Simulation summary

monoclinic ordered Sc0.25In0.75N [Cm]
functional: mBJ
theoretical Eg^dir: 1.885 eV

beta-quartz silicon dioxide, (10-10)-plane biaxial strain: -3%
functional: r2SCAN+D3(BJ)
theoretical Eg^dir: 6.441 eV
lab value: unstrained SiO2 (P42/mnm): optical gap = 8.75 eV (single crystal, 290 K, optical absorption threshold)

monoclinic ordered W0.5Mo0.5O3 [P21/m], (001)-plane biaxial strain: +2%
functional: r2SCAN+rVV10
theoretical Eg^dir: 3.106 eV

rhombohedral SnZrGeSi3N8 [R3m], +1.2% axial strain in the [0001] direction
functional: PBE0@PBE
theoretical Eg^dir: 2.773 eV